{"compound": "CsSnF3", "space_group": "R3c", "method": "the Bethe-Salpeter equation (on r2SCAN's bands)", "S1 exciton binding energy (BSE) [eV]": 1.028, "first bright exciton energy above S1 [meV]": 0.000, "total oscillator strength per unit volume of the lowest-energy bright exciton [per nm³]": 6.13, "lowest bright exciton oscillator strength for optimally polarised light [per nm³]": 9.2, "energy of the lowest singlet exciton relative to the lowest triplet [meV]": 1060.2}
{"compound": "Na2AgAs", "space_group": "Cmcm", "method": "a calculation of effective masses (r2SCAN on HSE06's structure, without spin-orbit coupling)", "average effective mass of holes [m₀]": 0.71, "m*_DOS,e [m₀]": 0.70, "m*e along the lightest axis [m₀]": 0.13, "largest principal value of the conduction-band effective mass tensor [m₀]": 1.00, "energy of the next band above the CBM at the same k-point, relative to the CBM [eV]": 0.20, "m*_DOS,h [m₀]": 0.73}
{"compound": "KAcO2", "space_group": "C2/c", "method": "r2SCAN meta-GGA", "static relative permittivity": 19.8}
{"compound": "Hf6RuAl2", "space_group": "P-62m", "method": "r2SCAN meta-GGA", "magnetic moment [μB/atom]": 0.00}
{"compound": "BaCuAs", "space_group": "P6_3/mmc", "method": "DFT (PBEsol)", "electron–phonon coupling constant times mean square phonon energy [meV²]": 23, "Allen–Dynes logarithmic average frequency [meV]": 10.8}
{"compound": "LiNbSi2", "space_group": "I4/mmm", "system": "wavelength: 633, thickness: 10", "method": "r2SCAN meta-GGA", "metric chroma (C*)": 4, "integrated solar absorptance A_sol of an optically flat surface [%]": 49, "luminous transmittance in daylight (10 nm film) [%]": 22, "hyperbolic bandwidth [eV]": 0.00, "polarization contrast in reflectance at 633 nm [points]": 13}
{"compound": "Ho2CrO6", "space_group": "P2_1/m", "method": "HSE06 hybrid DFT", "remark": "4f levels left out", "theoretical direct gap Eg^dir [eV]": 3.28}
{"compound": "MgGePCl3", "space_group": "Pm", "method": "HSE06 hybrid DFT", "theoretical E_gap [eV]": 3.20}
{"compound": "antimony oxychloride", "space_group": "C2/m", "method": "r2SCAN meta-GGA", "magnetic moment [μB/atom]": 0.00}
{"compound": "GaAlN2", "space_group": "P-4m2", "method": "a calculation of effective masses (r2SCAN on HSE06's structure, without spin-orbit coupling)", "averaged hole mass from the r2SCAN meta-GGA [m₀]": 1.18, "m*_DOS,e [m₀]": 0.25, "m*e along the lightest axis [m₀]": 0.25, "largest principal value of the conduction-band effective mass tensor [m₀]": 0.27, "energy of the next band above the CBM at the same k-point, relative to the CBM [eV]": 0.59, "m*_DOS,h [m₀]": 3.06}
{"compound": "CsHg2", "space_group": "Imma", "method": "r2SCAN meta-GGA", "electrical resistivity at 300 K [μΩ cm]": 83.7}
{"compound": "NaSn2As2", "space_group": "P6_3/mmc", "method": "r2SCAN+rVV10", "theoretical E_gap [eV]": 0.00, "lab value": "NaSn2As2 (R-3m): band gap = 0 eV (metallic, no gap)"}